Calculated properties

rev-vdW-DF2 gives C2N2S3 (Pnma, no. 62) (pressurized to 2 GPa) an electron effective mass of 0.76 m_e.
BLYP predicts that CaAgO2 (P4/mmm) has a density of states within about 0.2 eV of the Fermi level of 0.338 states/eV per atom and a mean Fermi velocity of 5.501 10⁵ m/s.
DFT-PBEsol gives LuSe2 (Pmmn, no. 59) (+1.5% axial strain in the [100] direction) a volume of 21 Å³/atom.
r2SCAN+D3(BJ) gives SOCl2 (P2_1/c, no. 14) (pressurized to 1 GPa) a volume of 21 Å³/atom.
DD-r2SCANH+SOC gives CTe2 (Pbcn, no. 60) a calculated band gap of 1.9 eV.
HSE06+D3(BJ) predicts that ZrHfSeTe5 (Pm, no. 6) (remark: doubtful: it includes the strain energy of another functional's geometry) has a formation energy of -0.9 eV/atom.
vdW-DF3-opt1 predicts that ReMoTiSe6 (Cm, no. 8) (ε_biax = -2.4% in the (010) plane) has a density of states within about 0.2 eV of the Fermi level of 0.255 states/eV per atom.
MACE-MPA-0 (machine-learned potential) predicts that YLaBa8Se10 (P4, no. 75) has a bulk modulus of 39 GPa.
DFT-HSE06 gives TiTaMoIr (F-43m) a volume of 16 Å³/atom.
DFT-PBEsol gives Mn4Sb2AsP (P-3m1, no. 164) a formation energy of -0.1 eV/atom.
optB88-vdW predicts that LaBaN (P4/nmm, no. 129) has a formation energy of -1.0 eV/atom.
DFT-PBEsol gives Ag3Nb (P4/nmm, no. 129) (-0.5% axial strain in the [001] direction) a density of states within about 0.2 eV of the Fermi level of 0.441 states/eV per atom, an energy relative to the unstrained cell of 0.163 meV/atom and a uniaxial stress, positive in tension of -0.565 GPa.
DFT-PBEsol gives Ni3Co6NbTi2 (R3m, no. 160) a density of states within about 0.4 eV of the Fermi level of 1.124 states/eV per atom, a shear modulus (Hill average) of 117.1 GPa, a Young's modulus (Hill average) of 301.7 GPa, an elastic constant C11 of 399.7 GPa, an elastic constant C12 of 163.3 GPa and an elastic constant C13 of 142.7 GPa.
DFT (LDA) gives Al3Co4Ti2 (P-3m1, no. 164) (remark: doubtful) a formation energy of -0.6 eV/atom.
DFT-r2SCAN predicts that L12 Pt3Fe (Pm-3m, no. 221) (+0.8% axial strain in the [111] direction) (remark: not the ground state) has a volume of 15 Å³/atom. When unstrained Pt3Fe (Pm-3m) is measured, the volume is 14.42 Å³/atom (diffraction).
rev-vdW-DF2 predicts that ZrTeS4 (P2/m) has a formation energy of -0.9 eV/atom.
PET-OMAD-S (machine-learned potential) gives In3Sc4Se (Cmmm, no. 65) a lowest optical phonon at the zone centre (negative if imaginary) of -55.68 cm⁻¹.
PET-OMat-S (machine-learned potential) predicts that AgSbH6 (I4/mmm) has a volume of 13 Å³/atom.
DFT-PBEsol gives MnPd5As (P4/mmm) (spins parallel) a volume of 15 Å³/atom.
DFT-r2SCAN gives Be2Mg5Se3Te4 (R3m, no. 160) a formation energy of -1.0 eV/atom.
GFN1-xTB (tight binding) gives Pb5SnZnSe7 (R3m) (+2% uniaxial strain along [0001]) (remark: doubtful: the cells may differ in a second way, such as a distortion that only some of them made, so their differences needn't come from the stated change) an energy relative to the unstrained cell of 9.192 meV/atom and a uniaxial stress, positive in tension of 1.404 GPa.
DFT-PBEsol predicts that VZrPbSrO6 (F-43m, no. 216) (at the lattice parameters of SrCaZrVO6) has a density of states within about 0.2 eV of the Fermi level of 0.324 states/eV per atom, a spin polarisation near the Fermi level of 83.34 % and a largest spin moment on one atom of 0.689 μB.
DFT-r2SCAN gives Al5Ir2Ta (I4/mmm, no. 139) an elastic constant C33 of 267.2 GPa, an elastic constant C44 of 110.6 GPa, a Poisson's ratio (Hill average) of 0.239, a longitudinal speed of sound in a polycrystal of 5.734 km/s, a transverse speed of sound in a polycrystal of 3.359 km/s and an elastic Debye temperature of 451.4 K.
DFT-r2SCAN gives SnAu6Sr2 (C2/m, no. 12) a density of 11.73 g/cm³, a mean distance to the nearest neighbour of 2.888 Å, a lattice constant a of 10.92 Å, a lattice constant b of 6.443 Å, a β of the conventional cell of 105.4 ° and a mean distance from the Au site to its first shell of neighbours of 2.969 Å.